Simulation summary

1. GdCo2Ni2B(111) slab [#35]: RPBE (remark: on the Gd side of (111), next to Co and Gd, at a higher saddle than the lowest, with the bond at 1.27 Å) N2 dissociation TS energy (RPBE) 0.778 eV
2. Hf2O [#162]: r2SCAN+rVV10 average volume per atom 15 Å³/atom
3. ZnIn2SnO6 [#73]: DFT-HSE06 calculated band gap 2.7 eV
4. Sr23SnNb4O32 [#8]: DFT-HSE06 average volume per atom 17 Å³/atom
5. MgZnSeS [#156], Ti_{Zn}: the study of a defect in HSE06 (with r2SCAN's lattice and size correction) HSE06 donor charge transition level below the conduction band minimum 1.37 eV, deepest defect transition level measured from the nearer of the VBM and CBM (HSE06) 1.37 eV
6. K2ZrGe2O7 [#15]: DFT-HSE06 calculated smallest direct band-gap energy E_g,dir 5.95 eV, D_calc 4.03 g/cm^3, energy relative to competing phases -44 meV per atom
7. Dy2Ga2Al [#12]: DFT-r2SCAN bulk modulus K 80 GPa
8. ScInTe3 [#156]: r2SCAN+rVV10 calculated band gap 0.8 eV
9. FeCo2B [Pnma], (110) surface: DFT-r2SCAN surface energy 2.5 J/m^2
10. Ti9SnO20 [#12], neutral V_{O}, O-rich limit: DFT-r2SCAN defect formation enthalpy ΔH_f 4.2 eV
11. Ni3Sn-type Ti3In: DFT-r2SCAN D_calc 5.96 g/cm^3, energy relative to competing phases 21 meV per atom, energy of cohesion 4.28 eV per atom, total DOS at the Fermi energy 0.68 per eV per atom
12. Sc3ReO [C2/m], (001) surface: DFT-r2SCAN surface energy 1.3 J/m^2
13. BaAg2 [Imma]: DFT (LDA) calculated band gap 0.0 eV
14. Ba4Mo3O10 [#139]: DFT-HSE06 (remark: the magnetic order is undecided) highest magnetic moment on any atom 0.96 μ_B, J_s 0.00 T, E(lowest non-FM order) − E(FM) -243 meV per magnetic atom
15. NaPO3NH3(10-10) slab [#173]: DFT-r2SCAN surface energy 0.6 J/m^2
16. CoP [Pnma], (011) surface: DFT-r2SCAN E_vac − E_F 5.2 eV
17. Zr7GeV16O56 [#148]: PBE0 calculated band-gap energy (incl. SOC) 4.85 eV, D_calc 2.94 g/cm^3, energy relative to competing phases 2 meV per atom
18. Ga4TeSe3 [#186]: DFT-r2SCAN minimum swap energy ΔE_swap over pairs of unlike atoms 2.48 eV
19. Ba2MgTe3(101) slab [#62]: DFT-r2SCAN E_ad (intact CH4, r2SCAN) -0.16 eV
20. Sc5As2Te [#62]: r2SCAN+rVV10 elongation of the Wulff shape 1.08, flatness of the equilibrium crystal shape 1.02, percentage area of the main crystallographic form in the equilibrium habit 31 %, average surface energy of the equilibrium crystal shape 1.107 J/m^2, formation energy of a 5 nm nanoparticle -0.938 eV per atom, sphericity of the equilibrium crystal shape 0.96
21. NdBi2AuO4 [#123], neutral V_{Bi}, Bi-rich limit: DFT-r2SCAN defect formation enthalpy ΔH_f 5.1 eV
22. Ta7Nb8C16Sb [#2], without spin polarization: DFT-r2SCAN heat of formation -0.5 eV per atom
23. Hf4TaN4 [#87], titanium dissolved at low concentration: DFT-r2SCAN dilute heat of solution of Ti -0.69 eV, solution energy of Ti referenced to its chemical potential at saturation -0.15 eV, Ti solute misfit volume ΔV -1.1 Å³
24. Cu8Sn3GeS12 [P1], (12-1) surface: DFT-r2SCAN surface energy 0.4 J/m^2
25. Nb6OsPt [Pm-3], (100) surface: DFT-r2SCAN surface energy 2.7 J/m^2
26. Lu4Zr3O12(20-1) slab [#2]: DFT-r2SCAN surface energy 1.2 J/m^2
27. Cu8HgMn7O16 [#2]: r2SCAN+U highest magnetic moment on any atom 3.47 μ_B, J_s 0.82 T, modulus of the electron spin polarization P(E_F) 100 %, E(lowest non-FM order) − E(FM) 6 meV per magnetic atom
28. Li2VSiO5 [#129]: r2SCAN+U average volume per atom 10 Å³/atom; vs observed: volume 9.98 Å³/atom (293 K, diffraction)
29. Cu2HgSiSe3S [#31]: r2SCAN+rVV10 heat of formation -0.4 eV per atom
30. La3Nb8O24 [#12]: DFT-r2SCAN (remark: with most of the surface rearranged) elongation of the Wulff shape 1.07, flatness of the equilibrium crystal shape 1.003, percentage area of the main crystallographic form in the equilibrium habit 32 %, average surface energy of the equilibrium crystal shape 1.03 J/m^2, formation energy of a 5 nm nanoparticle -3.030 eV per atom, sphericity of the equilibrium crystal shape 0.93
31. FeBe8Si7As12P4 [#1]: DFT-HSE06 calculated band gap 0.0 eV
32. CdGa4As4Se [#160]: DFT-r2SCAN shear modulus μ 38 GPa, Young's modulus E 96 GPa